Calculated properties

Task: estimate the PBE result for monoclinic AlNbO4 (C2/m) (+1% uniaxial strain along [100]).
Answer: computed bandgap 3.66 eV

Task: estimate the rev-vdW-DF2 result for TiMoTe4 (P-6m2, no. 187) (ε_biax = +3% in the (0001) plane, all other strains zero).
Answer: computed bandgap 0.00 eV

Q: What does HSE06@PBE give for In2AlGaMg2O8 (Pm, no. 6) (+3% [001] uniaxial strain)?
A: The computed bandgap is 3.58 eV.

Q: What does r2SCAN give for TiCu (P4/nmm, no. 129) (under biaxial strain of -4.5% in the (001) plane)?
A: The computed bandgap is 0.00 eV.

Task: estimate the r2SCAN+rVV10 result for SrCu2PbSe4 (Ama2).
Answer: computed bandgap 0.00 eV

Q: What does PBEsol give for β-magnesium pyrophosphate (C2/m, no. 12) (under biaxial strain of +0.8% in the (001) plane)?
A: The computed bandgap is 5.34 eV.

Q: What does GW (G₀W₀@PBE) give for 4H-SiC (P63mc) (+3.6% shear strain between [11-20] and [1-100])?
A: The computed bandgap is 2.75 eV.
Experiment gives unstrained SiC (4H, P63mc) a band gap of 3.2 eV (300 K).

Q: What does PBE give for hexagonal close-packed nickel (ε_biax = -2.4% in the (11-20) plane, all other strains zero)?
A: The computed bandgap is 0.00 eV.
Experimentally, unstrained Ni (Fm-3m) has a band gap of 0 eV (a metal, no gap).

Q: What does PBE0@PBE give for Sn2GeSiO8 (Cmmm, no. 65) (-3% [010] uniaxial strain)?
A: The computed bandgap is 4.19 eV.

Q: What does HSE06@PBE give for cubic spinel zinc indate (+2% [111] uniaxial strain)?
A: The computed bandgap is 2.54 eV.

Q: What does HSE06@PBE give for AlB3N4 (Pmm2, no. 25)?
A: The computed bandgap is 4.14 eV.

Q: What does optB88-vdW give for WNb2ReS8 (Pmm2, no. 25) (under biaxial strain of -3% in the (001) plane)?
A: The computed bandgap is 0.00 eV.

Task: estimate the PBEsol result for Si (silicon).
Answer: computed bandgap 0.46 eV
As measured, it has a band gap of 1.11 eV (cubic).

Task: estimate the HSE06@PBE result for CdZnS2 (P3m1, no. 156) (ordering with P3m1 symmetry, 12% of pairs unlike).
Answer: computed bandgap 2.21 eV

Q: What does LDA give for PtNiGeSi (P21/m, no. 11)?
A: The computed bandgap is 0.00 eV.

Task: estimate the revTPSS result for tetragonal TaRu (under biaxial strain of +2% in the (110) plane).
Answer: computed bandgap 0.00 eV

Task: estimate the revPBE result for W3Ag (P2/m, no. 10).
Answer: computed bandgap 0.00 eV

Task: estimate the vdW-DF-cx result for Mg3ZnO4 (P4/mmm) (-2.4% uniaxial strain along [001]).
Answer: computed bandgap 2.79 eV

Task: estimate the PBEsol result for InY2AlN4 (P-4m2, no. 115) (+0.5% [100] uniaxial strain) (remark: doubtful: the gap is so narrow that the bands may be crossed or inverted).
Answer: computed bandgap 0.11 eV

Q: What does PBE give for Ga3PAs2 (P3m1, no. 156) (ordering with P3m1 symmetry, 17% of pairs unlike)?
A: The computed bandgap is 0.49 eV.

Q: What does GW (G₀W₀@PBE) give for Al4P3As (I-42m, no. 121) (under biaxial strain of +1% in the (001) plane) (remark: doubtful: the step to a band edge, which was taken from another method's bands, may not hold here)?
A: The computed bandgap is 2.14 eV.

Q: What does GW (G₀W₀@PBE) give for TiGeO4 (F-43m)?
A: The computed bandgap is 6.94 eV.

Task: estimate the HSE06 result for MgCdZn2S4 (P3m1, no. 156) (under biaxial strain of +2% in the (0001) plane).
Answer: computed bandgap 2.64 eV

Q: What does PBE0@PBE give for SnO2 (tin dioxide) (P3221, no. 154)?
A: The computed bandgap is 4.01 eV.
When SnO2 (rutile, P42/mnm) is measured, the band gap is 3.7 eV.